DFT results

DFT (PBEsol) predicts that Ba2ScNbO6 (space group Pmm2) (remark: doubtful) has a computed min. direct gap of 1.321 eV. PBEsol+D3 predicts that B1 aluminum nitride has a computed min. direct gap of 5.587 eV. Measurements on AlN (F-43m) find a smallest direct gap of 5.93 eV (film, spectroscopic ellipsometry). HSE06@PBE gives Li$_{2}$TaNbO$_{6}$ (space group #83) a computed min. direct gap of 4.243 eV. DFT (PBE) predicts that HfO2 (space group C2/m) (-1.6% biaxial strain in the (100) plane) has a computed min. direct gap of 5.177 eV. As measured, unstrained HfO2 (phase not stated) has a smallest direct gap of 5.9 eV. B3LYP gives Be$_{3}$CdS$_{2}$Te$_{2}$ (space group #160) (keeping the Be$_{3}$ZnS$_{2}$Te$_{2}$ lattice) a computed min. direct gap of 2.825 eV. HSE06@PBE gives an isolated sheet of BiInSe$_{3}$ (biaxial strain ε$_{∥}$ = -0.8%) a computed min. direct gap of 2.039 eV. DFT (PBEsol) predicts that Cu$_{2}$InAlO$_{4}$ (space group #164) ((10-10) in-plane biaxial strain of +1%) has a computed min. direct gap of 1.201 eV. mBJ gives rhombohedral potassium niobate a computed min. direct gap of 4.049 eV. HSE06@PBE gives In$_{3}$AlO$_{6}$ (space group #146) ((10-10) in-plane biaxial strain of +2%) a computed min. direct gap of 3.410 eV. HSE06 hybrid DFT gives In$_{3}$GaN$_{4}$ (space group #6) a computed min. direct gap of 0.876 eV. DFT (PBE) gives HfSnO$_{4}$ (space group #125) a computed min. direct gap of 3.120 eV. DFT-LDA predicts that Zn$_{2}$SSe (space group #156) has a computed min. direct gap of 1.434 eV. DFT-LDA predicts that vacancy-ordered double perovskite potassium hexabromoplatinate(IV) (space group #225) has a computed min. direct gap of 1.022 eV. HSE06@PBE gives ferroelectric orthorhombic zirconia ((100) in-plane biaxial strain of -3.6%) a computed min. direct gap of 5.667 eV. In the lab, unstrained ZrO2 (monoclinic, P21/c) shows a smallest direct gap of 5.3 eV (electron energy loss spectroscopy). PBE0@PBE predicts that SrAl$_{2}$ZrO$_{6}$ (space group #155) has a computed min. direct gap of 6.151 eV. LDA+U predicts that HfZrS4 (space group P-3m1) has a computed min. direct gap of 1.308 eV. WC gives Mg$_{3}$Zn$_{5}$O$_{8}$ (space group #6) ((001) biaxial strain, ε$_{∥}$ = +2%, ε$_{⊥}$ = 0) a computed min. direct gap of 1.493 eV. revPBE+D3 predicts that MgSnO$_{2}$ (space group #99) has a computed min. direct gap of 1.870 eV. B3LYP gives CsPbI3 (space group P4/mbm) (-4.5% biaxial strain in the (001) plane) a computed min. direct gap of 2.029 eV. DFT (PBEsol) gives SnGeTe$_{2}$ (space group #160) ((0001) in-plane biaxial strain of -1%) (remark: doubtful: the gap is so narrow that the bands may be crossed or inverted) a computed min. direct gap of 0.319 eV. DFT (PBE) gives Ba3ZrTi2O9 (space group Pmm2) a computed min. direct gap of 2.530 eV. mBJ gives AgHTa$_{2}$O$_{6}$ (space group #146) a computed min. direct gap of 2.862 eV. GW (G0W0 from PBE) predicts that Y$_{3}$AlO$_{6}$ (space group #146) has a computed min. direct gap of 6.278 eV. HSE06@PBE gives vacancy-ordered double perovskite Cs2SnCl6 (space group Fm-3m) a computed min. direct gap of 3.966 eV. Experimentally, it has an optical gap of 4.4 eV (cubic vacancy-ordered perovskite, powder, optical absorption). DFT (PBE) gives MgZnO$_{2}$ (space group #141) (ε = +1% along [100], all other strain components zero) a computed min. direct gap of 3.103 eV. When MgZnO2 (alloy, P63mc) is measured, the band gap is 4.5 eV (film). r2SCAN meta-GGA gives hafnium silicate (space group #65) a computed min. direct gap of 2.517 eV. DFT (PBE) gives CdZnO$_{2}$ (space group #8) ((001) in-plane biaxial strain of -3%) (remark: doubtful: the gap is so narrow that the bands may be crossed or inverted) a computed min. direct gap of 0.022 eV. DFT (PBEsol) predicts that SiGe$_{5}$N$_{8}$ (space group #6) (-0.75% [001] uniaxial strain) has a computed min. direct gap of 2.504 eV. rSCAN gives beta-silicon nitride (4 GPa, relaxed from P63/m) a computed min. direct gap of 5.229 eV. Experiment gives Si3N4 (c (cubic), Fd-3m) at ambient pressure a band gap of 4.8 eV. revPBE predicts that In3GaAl2N6 (space group Cm) has a computed min. direct gap of 0.831 eV. r2SCAN meta-GGA predicts that magnesium titanate (space group #99) has a computed min. direct gap of 3.791 eV. In experiments on MgTiO3 (R-3), the band gap is 3.7 eV (298 K). PBE+D3(BJ) predicts that CuGaAsCl (space group I212121) (at 8 GPa) has a computed min. direct gap of 0.720 eV.